Simulation summary

[r²SCAN] ZrGaSn₂ (I4/mmm): volume = 21.6 Å^3/atom
[LDA] molybdenum phosphide (MoP) (P6₃/mmc), +2% biaxial strain in the (0001) plane: volume = 14.3 Å^3/atom [measured: unstrained MoP (P-6m2): volume 14.35 Å³/atom (diffraction)]
[HSE06] MgZn₄S₃Se₂ (Imm2): volume = 21.8 Å^3/atom
[HSE06] Cs2AuAs (Cmcm): volume = 37.9 Å^3/atom